Computed values

AgInP2O7 [P21/c] by r2SCAN meta-GGA -> mean atomic volume 12.9 A^3/atom; vs lab value: volume = 12.82 Å³/atom (296 K, diffraction)